Computed values

Within DFT (r2SCAN), Ca6Ni3PdRh2 in Immm, No. 71 (remark: doubtful: the k-mesh, or the interpolation on it, may be too coarse) is found to have a lattice constant a of 4.814 angstrom, a unit cell dimension b of 6.870 angstrom and a lattice parameter c of 14.43 angstrom. Within HSE06+D3, Hf2ZrS3Se3 in P3m1, No. 156 (2 GPa) is found to have a lattice constant a of 3.654 angstrom, a lattice parameter c of 17.64 angstrom, a crystal density of 6.361 g cm⁻³, an average nearest-neighbour interatomic distance of 2.584 angstrom, a distance from hafnium to the closest atom in its first coordination shell of 2.536 angstrom and a largest Hf–ligand distance in the first coordination shell of 2.636 angstrom. When PtFe3 (Pm-3m) is measured, a = 3.727 Å. L12 PtFe3 was studied in DFT (r2SCAN), where its lattice constant a equals 3.747 angstrom, its crystal density equals 11.45 g cm⁻³, its average nearest-neighbour interatomic distance equals 2.649 angstrom and its average distance from Fe to its 12 nearest neighbors equals 2.649 angstrom. Au4Al3 in I4/mmm, No. 139 was studied in DFT (r2SCAN), where its lattice constant a equals 3.475 angstrom, its lattice parameter c equals 19.10 angstrom, its crystal density equals 12.51 g cm⁻³ and its average nearest-neighbour interatomic distance equals 2.626 angstrom.